Calculated properties

LDA (VWN) run on Zr2SnSe6 (P-3m1) finished: computed Eg = 0.2 eV
vdW-DF-cx run on Mg2PN3 (Cmc21) finished: computed Eg = 3.8 eV; vs measured: band gap 5.3 eV (powder, N K-edge X-ray emission and absorption spectroscopy)